DFT results

At the HSE06 hybrid DFT level, Cs$_{2}$LiTlCl$_{6}$ (space group Fm$\bar{3}$m, No. 225) shows a computed E$_{g}$ of 2.88 eV.
According to DFT (PBE), Th$_{6}$IrIn$_{2}$ (space group I4/m, No. 87) has a density ρ of 11.52 g/cm3, a formation energy with respect to competing phases of 65 meV/atom, a cohesive energy E$_{c}$ of 5.84 eV/atom and a D(E$_{F}$) of 1.29 per eV per atom.
At the HSE06 hybrid DFT level, Na6CeO5 (space group I4mm) shows a computed minimum vertical gap between the valence and conduction bands of 4.14 eV.
According to r2SCAN meta-GGA, Zr$_{2}$CoSi$_{2}$ (space group C2/m, No. 12) has a ΔE$_{f}$ of -0.90 eV/atom.
According to r²SCAN+rVV10, HgAu2Se2 (space group P21/m) has a net magnetization of 0.00 μB/atom.
According to r²SCAN+D4, LiAsSeS (space group Cc) has a cell volume per atom of 20.6 Å³ per atom.
According to r2SCAN meta-GGA, OsSbAs (space group P2/m, No. 10) has a modulus of rigidity of 111 GPa and a modulus of elasticity of 268 GPa.
According to r2SCAN meta-GGA, MgMn3CoNi3 (space group Pmmm) has a density ρ of 7.10 g/cm3, a cohesive energy E$_{c}$ of 3.99 eV/atom and a D(E$_{F}$) of 0.18 per eV per atom.
At the r²SCAN+U level, NiMn2Cl6 (space group P2/m) shows a cell volume per atom of 22.3 Å³ per atom.
At the HSEsol level, NaAgS (space group Cmcm, No. 63) shows a computed minimum vertical gap between the valence and conduction bands of 3.17 eV and a density ρ of 4.36 g/cm3.
According to HSEsol, Ruddlesden-Popper Ba$_{2}$SnO$_{4}$ (space group I4/mmm, No. 139) has a cell volume per atom of 15.9 Å³ per atom. When Ba2SnO4 (I4/mmm) is measured, the volume is 16.17 Å³/atom (diffraction).
At the r2SCAN meta-GGA level, Ba2PdPt2B2 (space group Cmcm) shows a net magnetization of 0.00 μB/atom.
According to r2SCAN meta-GGA, Li$_{2}$CuW$_{2}$O$_{8}$ (space group P$\bar{1}$, No. 2) has a density ρ of 6.85 g/cm3, a formation energy with respect to competing phases of -7 meV/atom and a cohesive energy E$_{c}$ of 5.66 eV/atom.
At the HSE06 hybrid DFT level, CsTlAl$_{2}$O$_{4}$ (space group F$\bar{4}$3m, No. 216) shows a net magnetization of 0.00 μB/atom.
According to r²SCAN+rVV10, Mg(OH)2·H2O (space group P21) has a computed minimum vertical gap between the valence and conduction bands of 5.65 eV.
According to r²SCAN+U, ordered Rb$_{0.5}$K$_{0.5}$FeF$_{3}$ (space group I422, No. 97) has a max. atomic moment of 3.43 μ_B, a saturation magnetization of 0.00 T and a FM stabilisation energy against the most favourable competing order of -35 meV per magnetic atom.
According to r2SCAN meta-GGA, Na$_{4}$Cu$_{2}$S$_{3}$ (space group C2/m, No. 12) has a ΔE$_{f}$ of -0.91 eV/atom.
At the r²SCAN+U level, FeAsO$_{4}$ (space group Cc, No. 9) shows a max. atomic moment of 3.84 μ_B, a saturation magnetization of 0.00 T and a FM stabilisation energy against the most favourable competing order of -12 meV per magnetic atom. In experiments on FeAsO4 (P21/c), the ordered moment is 4.01 μB (for Fe, 4.2 K, time-of-flight neutron powder diffraction).
At the r2SCAN meta-GGA level, CdO (space group Fm-3m) shows a computed minimum vertical gap between the valence and conduction bands of 1.46 eV. In the lab, it shows a smallest direct gap of 2.3 eV (rocksalt, optical band gap).
According to r²SCAN+U, Ac2NiFeO6 (space group I4/m) has a cell volume per atom of 12.3 Å³ per atom.
According to r2SCAN meta-GGA, Co$_{7}$Pt (space group Fm$\bar{3}$m, No. 225) has a ΔE$_{f}$ of -0.01 eV/atom.
At the DFT (PBE) level, K$_{4}$PdSn$_{4}$ (space group P4$_{2}$/nmc, No. 137) shows a density ρ of 3.66 g/cm3, a formation energy with respect to competing phases of 21 meV/atom and a cohesive energy E$_{c}$ of 2.51 eV/atom.
According to r²SCAN+rVV10, HgCl (space group P2$_{1}$/c, No. 14) has a formation energy with respect to competing phases of 30 meV/atom.
According to r2SCAN meta-GGA, CaCdSi$_{2}$O$_{6}$ (space group C2/c, No. 15) has a net magnetization of 0.00 μB/atom.
At the r²SCAN linear response level, Mg3Fe9Cr4O24 (space group P1) (transition: Néel) shows a linear-response Curie–Weiss temperature Θ$_{CW}$ of -1216 K.
At the r²SCAN+U level, Fe$_{2}$MoO$_{6}$ (space group P4$_{2}$/mnm, No. 136) shows a computed minimum vertical gap between the valence and conduction bands of 1.96 eV.
At the r2SCAN meta-GGA level, Sc2Ni2CuSi5 (space group Ibam) shows a cell volume per atom of 14.1 Å³ per atom.
At the r2SCAN meta-GGA level, LaHTe (space group P-6m2) shows a density ρ of 6.41 g/cm3, a formation energy with respect to competing phases of -101 meV/atom and a cohesive energy E$_{c}$ of 4.33 eV/atom.
According to r²SCAN+rVV10, Si$_{2}$Te$_{3}$ (space group P$\bar{3}$1m, No. 162) has a density ρ of 4.42 g/cm3 and a cohesive energy E$_{c}$ of 3.50 eV/atom. As measured, Si2Te3 (hexagonal, P-31c) has a density of 4.5 g/cm³.
According to r2SCAN meta-GGA, Li2LaBiI6 (space group P21/m) has a ΔE$_{f}$ of -1.27 eV/atom.
At the r2SCAN meta-GGA level, LiBaF3 (space group Pm-3m) shows an occupied Ba p-band center of -8.58 eV and a p-band separation ΔE = E$_{bottom}$(F p) − E$_{top}$(Ba p) of 5.27 eV.
According to r²SCAN+rVV10, Li2SnSe3 (space group Cc) has a net magnetization of 0.00 μB/atom.